Calculated properties

Compound  Space group  System  Functional  Result  experiment
CdCa3O  Pm-3m, No. 221  -  HSE06  density of electronic states g(E) within roughly 0.2 eV on either side of the Fermi level 0.426 states/eV per atom  -
Pb2CaTe3  I4/mmm, No. 139  -  HSE06  D_calc 6.812 g/cm³; ⟨dNN⟩ 3.223 Å; unit-cell edge length a 4.580 Å; c-axis length 19.46 Å; average Te-site bond length (6 nearest neighbors) 3.240 Å  -
Ni3S4  Fd-3m  -  r2SCAN  calculated Eg 0.00 eV  -
Al3Ga4P4As3  R3m, No. 160  -  PET-OMAD-S (machine-learned potential)  frequency of the lowest Γ-point optical mode (negative values denote imaginary frequencies) 37.74 cm-1  -
AlRuTi  Amm2, No. 38  -  LDA+SOC  density of electronic states g(E) within roughly 0.4 eV on either side of the Fermi level 1.040 states/eV per atom  -
CdCrO6I  P312, No. 149  -  r2SCAN  magnetic moment per atom 0.33 μB per atom  -
full-Heusler AlRu2Ti  -  -  PBEsol+SOC  calculated Eg 0.00 eV  -
PtS  P4_2/m, No. 84  +1.5% shear strain between [100] and [001]  HSE06  calculated Eg 1.26 eV  unstrained PtS (P42/mmc): band gap 0.64 eV (thermal gap)
CuNiY  Pmma, No. 51  +2% biaxial strain in the (100) plane, other dimensions held  PBEsol  density of electronic states g(E) within roughly 0.2 eV on either side of the Fermi level 0.650 states/eV per atom; energy difference ΔE with respect to the unstrained lattice 7.620 meV atom⁻¹; mean in-plane stress σ∥ (positive = tensile) 3.692 GPa  -
theta-Al2Cu  I4/mcm  -  r2SCAN+D3(BJ)  volume per atom 14.1 Å³/atom  volume 14.96 Å³/atom (diffraction)
Y4SiGeS2  Cmmm, No. 65  -  r2SCAN  D_calc 4.644 g/cm³; ⟨dNN⟩ 2.848 Å; unit-cell edge length a 8.081 Å; cell length b 11.40 Å; c-axis length 4.040 Å; average S-site bond length (6 nearest neighbors) 2.855 Å  -
Mo3VSSe7  Pm, No. 6  -  rev-vdW-DF2  enthalpy of formation -0.72 eV per atom  -